{"compound": "GaAl3As4 (gallium aluminum arsenide)", "space_group": "Cm", "system": "Cm order with 42% unlike pairs", "expt.": "Ga0.25Al0.75As (alloy, F-43m): band gap = 2.0 eV (300 K, indirect, Schottky barrier photoresponse)", "method": "HSE", "theoretical energy band gap [eV]": 2.1}
{"compound": "H2Mg2SiO5", "space_group": "Imm2", "method": "HSE06@PBE", "theoretical energy band gap [eV]": 6.2}
{"compound": "ScCuS2 (scandium copper sulfide)", "space_group": "P3m1", "system": "at 3 GPa", "expt.": "ScCuS2 (P3m1) at ambient pressure: band gap = 2.05 eV (powder, diffuse reflection spectroscopy)", "method": "GW (G0W0 from LDA)", "theoretical energy band gap [eV]": 1.8}
{"compound": "glaserite-type K3NaSe2O8", "space_group": "P-3m1", "system": "+3% uniaxial strain along [1-100]", "method": "rVV10", "theoretical energy band gap [eV]": 3.7}
{"compound": "HfTiMo2C4", "space_group": "C2/m", "system": "-1% uniaxial strain along [010]", "method": "PBE+rVV10L", "theoretical energy band gap [eV]": 0.0}
{"compound": "2H-molybdenum(IV) telluride", "system": "at 1 GPa", "expt.": "MoTe2 (2H, P63/mmc) at ambient pressure: band gap = 0.88 eV (300 K, infrared measurement at ambient conditions)", "method": "GW (G0W0 from PBE)", "theoretical energy band gap [eV]": 0.9}
{"compound": "NbMoS4 (niobium molybdenum sulfide)", "system": "free-standing 2D crystal", "method": "BLYP", "theoretical energy band gap [eV]": 0.0}
{"compound": "CdIn2Se4 (cadmium indium selenide)", "space_group": "I-42m", "expt.": "CdIn2Se4 (phase not stated): band gap = 1.55 eV (298 K)", "method": "GGA-PBE", "theoretical energy band gap [eV]": 0.8}
{"compound": "PbAl2Te4 (lead aluminum telluride)", "space_group": "I422", "method": "GGA-PBE", "theoretical energy band gap [eV]": 0.9}
{"compound": "SnS (stannous sulfide)", "space_group": "R3m", "expt.": "SnS (orthorhombic, Pnma): band gap = 1.07 eV (ceramic)", "method": "rev-vdW-DF2", "remark": "doubtful: the gap is so narrow that the bands may be crossed or inverted", "theoretical energy band gap [eV]": 0.0}
{"compound": "Mg2Hg2OF6", "space_group": "Pmmn", "method": "HSE06@PBE", "theoretical energy band gap [eV]": 3.6}
{"compound": "SnSSe", "space_group": "C2/m", "system": "-2% uniaxial strain along [010]", "expt.": "SnSSe (alloy, P-3m1): band gap = 1.59 eV (nanostructure, diffuse reflectance)", "method": "PBEsol0", "theoretical energy band gap [eV]": 1.9}
{"compound": "GeSi5N8", "space_group": "I-4", "system": "-3% biaxial strain in the (001) plane", "method": "GFN1-xTB (tight binding)", "theoretical energy band gap [eV]": 4.8}
{"compound": "RbCdGeAs2", "space_group": "P-1", "system": "-3.6% uniaxial strain along [100]", "method": "HSE06@PBE", "theoretical energy band gap [eV]": 1.2}
{"compound": "MgInAlO4 (magnesium indium aluminum oxide)", "space_group": "Imma", "method": "HSE06@PBE", "theoretical energy band gap [eV]": 4.3}
{"compound": "CoNiB2", "space_group": "Pmn21", "method": "AM05", "theoretical energy band gap [eV]": 0.0}
{"compound": "HfZrO4 (hafnium zirconate)", "space_group": "P-4m2", "system": "+1.6% uniaxial strain along [001], other dimensions held", "method": "HSE06@PBE", "theoretical energy band gap [eV]": 6.3}
{"compound": "AlB5N3P3", "space_group": "Amm2", "system": "at 1.5 GPa", "method": "PBE+D3(BJ)", "theoretical energy band gap [eV]": 0.0}
{"compound": "intermetallic W4Mo", "space_group": "I4/mmm", "method": "GGA-PBE", "theoretical energy band gap [eV]": 0.0}
{"compound": "K4Br3Cl", "space_group": "Im-3m", "method": "HSE06@PBE", "theoretical energy band gap [eV]": 5.4}
{"compound": "Li2PbNb2O7", "space_group": "I4/mmm", "method": "HSE06@PBE", "theoretical energy band gap [eV]": 3.3}
{"compound": "berlinite AlPO4", "space_group": "P3121", "expt.": "AlPO4 (phase not stated): optical gap = 8.1 eV", "method": "GGA-PBE", "theoretical energy band gap [eV]": 5.5}
{"compound": "InS (indium(II) sulfide)", "system": "free-standing 2D crystal", "method": "GGA-PBEsol", "theoretical energy band gap [eV]": 2.0}
{"compound": "AlB5As6", "space_group": "Pm", "method": "LDA", "theoretical energy band gap [eV]": 0.5}
{"compound": "KNbSe3 (potassium niobium selenide)", "space_group": "R3m", "system": "at 1.5 GPa", "method": "GW (G0W0 from LDA)", "theoretical energy band gap [eV]": 0.7}
{"compound": "Fe2C (diiron carbide)", "space_group": "Pnnm", "system": "+3% biaxial strain in the (100) plane", "method": "WC", "theoretical energy band gap [eV]": 0.0}
{"compound": "Ga3PSb2", "space_group": "P3m1", "system": "at 1.5 GPa", "method": "r2SCAN+D3(BJ)", "theoretical energy band gap [eV]": 0.0}
{"compound": "BaCaSn2O6 (barium calcium tin oxide)", "space_group": "P4/mmm", "method": "r²SCAN", "theoretical energy band gap [eV]": 1.5}
{"compound": "CsPb2Br5", "space_group": "I4/mcm", "expt.": "optical gap = 3.26 eV (tetragonal, powder, UV-visible absorption spectroscopy)", "method": "HSE06@PBE", "theoretical energy band gap [eV]": 3.8}
{"compound": "In4PN3", "space_group": "P-43m", "method": "HSEsol", "theoretical energy band gap [eV]": 0.0}
{"compound": "Ca2TiPbO6", "space_group": "P4/mmm", "method": "PBEsol0", "theoretical energy band gap [eV]": 2.4}
{"compound": "GaAl2N3 (gallium aluminum nitride)", "space_group": "Immm", "system": "-0.8% uniaxial strain along [100]", "expt.": "GaAl2N3 (alloy, P63mc): band gap = 4.87 eV (film, optical transmittance and reflectance)", "method": "HSE06@PBE", "theoretical energy band gap [eV]": 4.0}